Computed values

monoclinic Al3Zn (C2/m, No. 12) / GGA-PBEsol / DOS within ~0.2 eV of E_F 0.362 states/eV per atom / average electron speed at the Fermi level 12.32 10⁵ m/s / Voigt–Reuss–Hill shear modulus 31.40 GPa / VRH-averaged elastic modulus E 83.69 GPa / orientationally averaged unscreened plasma frequency 11.02 eV / ρ_0λ averaged over transport directions 5.880 10⁻¹⁶ Ω m²
rhombohedral Sn4STe3 (R-3m, No. 166) / PET-OMAD-S (machine-learned potential) (remark: without LO-TO splitting) / highest-frequency Γ mode without LO–TO splitting 180 1/cm
tetragonal La2BaO2 (I4/mmm, No. 139) / r²SCAN (remark: without LO-TO splitting) / highest-frequency Γ mode without LO–TO splitting 372 1/cm
FeS (P4/nmm) / vdW-DF-cx / mean atomic volume 15.5 Å³/atom; vs experimental value: volume = 16.98 Å³/atom (diffraction)